TlSr₂IO₆ (R3) by r2SCAN+D3(BJ) -> conduction-band effective mass 0.91 m₀
ZrSnTe (P4/nmm) by DFT (PBEsol) -> crystallographic density Dx 7.892 g/cm^3, average nearest-neighbor distance ⟨dNN⟩ 2.977 angstrom, unit cell dimension a 4.045 angstrom, cell parameter along the c axis 8.680 angstrom, average distance from the Sn site to its 8 nearest neighbors 2.960 angstrom; vs measured: density = 7.826 g/cm³ (tetragonal, calculated from X-ray cell), a = 4.06, c = 8.705 Å (single crystal, 296 K, single-crystal X-ray diffraction)
marcasite-type RuN₂ by HSEsol -> N(E) within ~0.2 eV of EF 0.214 states/eV per atom
Al₂ZnW (I4̄m2) by hybrid DFT (HSE06) -> lowest optical phonon frequency at Γ (imaginary shown as negative) 142.0 cm-1
ScGe2InSeS4 (Cm) by MACE-MPA-0 (machine-learned potential) (remark: without LO-TO splitting) -> highest-frequency Γ mode without LO–TO splitting 259 cm-1
Al₂CuAgO₄ (P6̄m2), -3.6% biaxial strain in (0001), no Poisson relaxation by DFT (PBEsol) -> theoretical Eg (direct) 2.152 eV
HfBi₂CaO₆ (R3), -3.6% biaxial strain in (0001), no Poisson relaxation by DFT (PBEsol) -> lowest optical phonon frequency at Γ (imaginary shown as negative) 99.85 cm-1
HgBeS₂ (Pmn2₁) by DFT (PBEsol) (remark: doubtful) -> direction-averaged optical dielectric constant 7.564, n∞ (orientational average) 2.750
CuNi₂Co (P4/mmm) by DFT (PBEsol) -> polycrystalline longitudinal sound velocity 6.100 km s⁻¹, transverse wave speed cT in a polycrystalline solid 3.281 km s⁻¹, Debye temperature from elastic wave velocities 496.5 K
Sn₂ZnCdAs₄ (I4̄), under an applied pressure of 4.5 GPa by hybrid DFT (HSE06) -> theoretical Eg (direct) 0.783 eV
InBN₂ (P4̄m2), +3% strain along the [001] axis, no transverse cell relaxation by DFT (r2SCAN) -> average nearest-neighbor distance ⟨dNN⟩ 1.802 angstrom, smallest first-neighbour distance of boron 1.688 angstrom, largest B–ligand distance in the first coordination shell 1.688 angstrom
GaBa₃O₄F (I4/mcm) by HSE06+BSE -> binding energy of the lowest Q = 0 exciton 0.584 eV, refractive index n at 589 nm with electron-hole interaction 1.995
BiTeF (P3m1) by PBEsol+D3(BJ) (remark: doubtful: it relaxed to a cell whose proportions differ from the given one's by over 8%; without LO-TO splitting) -> highest-frequency Γ mode without LO–TO splitting 197 cm-1
W₂InCsO₈ (P3̄m1), under biaxial strain of -3% in the (101̄0) plane by HSE06+BSE -> binding energy of the lowest Q = 0 exciton 2.197 eV, photon energy of the first optically allowed exciton resonance 4.621 eV, refractive index n at 589 nm with electron-hole interaction 1.786
PdPtZn10 (C2/m) by DFT (r2SCAN) -> average distance between Pd and its 12 nearest neighbours 2.704 angstrom, average distance between Pt and its 12 nearest neighbours 2.704 angstrom
KAgAu2Se2 (C2/m) by r2SCAN+D3(BJ)-ATM -> conduction-band effective mass 0.33 m₀
BiSF (P6₃mc) by DFT (r2SCAN) -> V/N 21.8 Å^3/atom
Al₅Ag₃ (P4mm) by PET-OMat-S (machine-learned potential) -> bulk modulus K 83 GPa
HgCa₂Ge (I4/mmm) by DFT (PBEsol) -> highest Γ-point phonon frequency of the simulation cell 211.7 cm-1
Ni₆Pt₂PdMn₃ (C2/m) by HSE03 -> N(E) within ~0.4 eV of EF 0.336 states/eV per atom, spin polarization ratio near the Fermi energy -35.61 %, maximum atom-resolved spin moment 4.266 μ_B, mixing enthalpy with respect to P4/mmm MnPtNi₂ and P4/mmm MnPdNi₂ -3.584 meV/atom
Ca2Zn (I4/mcm) by DFT (r2SCAN) -> V/N 31.0 Å^3/atom
ZnRh₂Si (P4/mmm) by AM05 -> ΔHf -0.74 eV/atom
GaIn₃As₃Sb (Cm) by DFT (r2SCAN) -> ΔHf -0.32 eV/atom
Ge7Si3 (Imm2) by DFT (PBEsol) -> ΔHf 0.01 eV/atom
AlGa₄InP₆ (P3m1) by DFT (PBEsol) (remark: doubtful) -> direction-averaged optical dielectric constant 10.17, κl,avg (300 K) 37.03 W/m-K, phonon thermal conductivity κph in the plane normal to c at 300 K 44.08 W/m-K, c-axis phonon thermal conductivity κph at T = 300 K 22.94 W/m-K, κl,avg (300 K, no isotope scattering) 38.20 W/m-K, n∞ (orientational average) 3.189
L12 TiPd3 (Pm-3m), +2% biaxial strain in the (001) plane by PBEsol+DMFT -> largest persistent d-electron local moment in the paramagnet 0.203 μ_B, largest instantaneous d-shell moment m_inst 1.603 μ_B, quasiparticle mass enhancement 1.234
CaSn2S3 (I4/mmm) by DFT (PBEsol) -> V/N 23.4 Å^3/atom
AlInAsSb (Pmmn) by DFT (r2SCAN) -> N(E) within ~0.2 eV of EF 0.335 states/eV per atom
InRuSc₂ (P4/mmm), under an applied pressure of 3 GPa by DFT (r2SCAN) -> V/N 18.8 Å^3/atom; vs measured: InRuSc2 (P4/mmm) at ambient pressure: volume = 19.23 Å³/atom (293 K, diffraction)
LiAgB2S4 (I-4) by DFT (r2SCAN) -> conduction-band effective mass 0.44 m₀
SnIr₃V₂ (P4/mmm) by hybrid DFT (HSE06) -> ΔHf -0.37 eV/atom
BiAgF₄ (I4₁/amd), under biaxial strain of +0.8% in the (001) plane by DFT (r2SCAN) -> ΔE vs. the undeformed cell 0.708 meV/atom, mean biaxial stress (tension positive) 0.933 GPa